CoFeVTi [No. 216] (+1.6% biaxial strain in the (001) plane) was studied in TASK (remark: doubtful), where its density of states within about 0.2 eV of the Fermi energy equals 0.842 states/eV per atom, its average Fermi velocity equals 3.336 10⁵ m/s, its spin polarization near E_F equals -25.94 % and its maximum atom-resolved spin moment equals 2.559 μB.
L10 PtFe (+3% shear strain between [110] and [001]) was studied in r²SCAN+SOC, where its density of states within about 0.2 eV of the Fermi energy equals 0.624 states/eV per atom, its maximum atom-resolved spin moment equals 3.238 μB and its highest atom-resolved orbital moment m_L in absolute value equals 0.065 μB. Experimentally, PtFe (P4/mmm) has an ordered moment of 2.8 μB (for Fe, by neutron diffraction, on a bulk sample).
Within SCAN, Ga3Al3AgSr [No. 99] (-1.5% biaxial strain in the (100) plane) is found to have a density of states within about 0.2 eV of the Fermi energy of 0.239 states/eV per atom.
Within LDA, a sheet of Na3Ga3Se4Te2 is found to have a density of states within about 0.2 eV of the Fermi energy of 0.331 states/eV per atom.
Within LDA, RhRu3 [No. 25] is found to have a density of states within about 0.2 eV of the Fermi energy of 0.899 states/eV per atom and an average Fermi velocity of 5.056 10⁵ m/s.
Within PBEsol+SOC, CrO [No. 131] (remark: not the ground state) is found to have a density of states within about 0.2 eV of the Fermi energy of 0.583 states/eV per atom, a maximum atom-resolved spin moment of 2.998 μB and a highest atom-resolved orbital moment m_L in absolute value of 0.023 μB.
Within LDA, Ca2Zr2N5 [P4/mmm] is found to have a density of states within about 0.2 eV of the Fermi energy of 0.488 states/eV per atom.
As2Sb2Se3Te3 [Imm2] was studied in OFR2, where its density of states within about 0.2 eV of the Fermi energy equals 0.526 states/eV per atom.
Within PBEsol, Ta2NbGe2Si4 [No. 42] is found to have a density of states within about 0.2 eV of the Fermi energy of 0.296 states/eV per atom, a Voigt–Reuss–Hill shear modulus of 138.1 GPa, an isotropic Young's modulus in the Voigt–Reuss–Hill (VRH) scheme of 329.6 GPa, a Hill-averaged Poisson ratio of 0.194, a polycrystalline longitudinal sound velocity of 6.423 km/s and a polycrystalline transverse sound velocity of 3.959 km/s.
PtSe2 [No. 58] was studied in r2SCAN, where its density of states within about 0.2 eV of the Fermi energy equals 0.503 states/eV per atom.
Cr3P2 [P4/mbm] was studied in PBEsol, where its density of states within about 0.2 eV of the Fermi energy equals 1.111 states/eV per atom, its spin polarization near E_F equals 29.31 % and its maximum atom-resolved spin moment equals 1.058 μB.
Within r2SCAN, SbPSe [No. 129] (remark: doubtful) is found to have a density of states within about 0.2 eV of the Fermi energy of 0.418 states/eV per atom.
PdNiSn2 [P21/m] (at 6 GPa) was studied in LDA, where its density of states within about 0.2 eV of the Fermi energy equals 0.304 states/eV per atom.
HfV3C3Si [R3m] was studied in PBEsol, where its density of states within about 0.2 eV of the Fermi energy equals 0.660 states/eV per atom.
ZnCuAs [No. 186] was studied in r2SCAN, where its density of states within about 0.2 eV of the Fermi energy equals 0.049 states/eV per atom.
SnPt2STe4Se [Cm] (+4.5% shear strain between [001] and [010]) was studied in SG4, where its density of states within about 0.2 eV of the Fermi energy equals 0.208 states/eV per atom.
Within optB88-vdW, FeCu3Se2S2 [No. 35] is found to have a density of states within about 0.2 eV of the Fermi energy of 0.397 states/eV per atom, a spin polarization near E_F of 93.57 % and a maximum atom-resolved spin moment of 2.782 μB.
Zr2TiSe3Te2S [No. 8] (on the lattice of HfZr2Se3Te2S) was studied in rev-vdW-DF2, where its density of states within about 0.2 eV of the Fermi energy equals 0.268 states/eV per atom.
CuPt8 [No. 139] was studied in PBEsol, where its density of states within about 0.2 eV of the Fermi energy equals 1.288 states/eV per atom, its Voigt–Reuss–Hill shear modulus equals 85.66 GPa, its isotropic Young's modulus in the Voigt–Reuss–Hill (VRH) scheme equals 232.9 GPa, its elastic stiffness coefficient c11 equals 401.7 GPa, its elastic stiffness coefficient c12 equals 192.3 GPa and its elastic stiffness coefficient c13 equals 235.7 GPa.
Within optB88-vdW, GaInAsSb [No. 123] (at 0.5 GPa) is found to have a density of states within about 0.2 eV of the Fermi energy of 0.621 states/eV per atom and an average Fermi velocity of 7.654 10⁵ m/s.
AlZnMg6 [No. 123] was studied in mBEEF, where its density of states within about 0.2 eV of the Fermi energy equals 0.372 states/eV per atom.
Within LDA, Nb is found to have a density of states within about 0.2 eV of the Fermi energy of 1.505 states/eV per atom and an average Fermi velocity of 5.699 10⁵ m/s.
GaCo4 [No. 87] (-3.6% biaxial strain in the (001) plane, other dimensions held) was studied in r2SCAN, where its density of states within about 0.2 eV of the Fermi energy equals 0.677 states/eV per atom, its spin polarization near E_F equals -55.68 % and its maximum atom-resolved spin moment equals 1.702 μB.
Within LAK, Pt7Ge [No. 225] (+2% uniaxial strain along [110]) is found to have a density of states within about 0.2 eV of the Fermi energy of 1.028 states/eV per atom.